formula, symmetry, method, formation energy [eV atom⁻¹], lab value
wurtzite CdO, "P6_3mc, hexagonal", r2SCAN meta-GGA, -1.18, "CdO (rock salt, Fm-3m): formation enthalpy = -257 kJ/mol (298.15 K, dissolution calorimetry in 37% HCl)"